Calculated properties

## C₂N₂S (Cmce, No. 64)
r2SCAN+rVV10 results
atomic volume: 19.2 Å³ per atom
observed: C2N2S (Pbca): volume 18.88 Å³/atom (diffraction)

## Mg2CdZnSe4 (I-42m), V on Cd's site
the study of a defect in HSE06 (with r2SCAN+rVV10's lattice and size correction) results
donor ionisation energy E_C − E_D calculated with HSE06: 1.24 eV
depth of the deepest CTL from the closest band edge (HSE06 hybrid functional): 1.24 eV

## GaIrO4 (I41md)
r2SCAN meta-GGA results
B_0: 241 GPa

## Sn₁₆PtCa₇O₃₂ (P1, No. 1)
r2SCAN meta-GGA results
shear modulus: 38 GPa
elastic modulus: 97 GPa

## GaLa₃O₆ (Cmc2₁, No. 36)
HSE06 hybrid DFT results
E_f: -3.19 eV/atom

## Nb3W5 (Im-3m), (310) surface
r2SCAN meta-GGA results
surface energy σ: 3.53 J/m^2

## beta′-MoO₃ (P2₁/c, No. 14)
r2SCAN+U results
calculated bandgap energy: 2.03 eV
observed: MoO3 (Pnma): optical gap 3.05 eV (direct edge, optical spectra)

## Mg3Ag2 (I4/mmm)
r2SCAN+rVV10 results
B_0: 63 GPa

## CuLa (Cmcm, No. 63), (150)-oriented surface
r2SCAN meta-GGA results
surface energy σ: 0.87 J/m^2

## BiSn₅La₈ (I4̄, No. 82)
r2SCAN+rVV10 results
atomic volume: 33.6 Å³ per atom

## NiZr₃As₂ (Pnma, No. 62), interstitial Se atom
r2SCAN meta-GGA results
binding energy E_b of one inserted Se atom: -0.20 eV
relaxation volume of one Se interstitial: 27.2 Å3
change in total cell magnetisation on addition of one selenium atom: 0.00 μB

## double perovskite TaYSr₂O₆
HSE06 hybrid DFT results
E_f: -3.29 eV/atom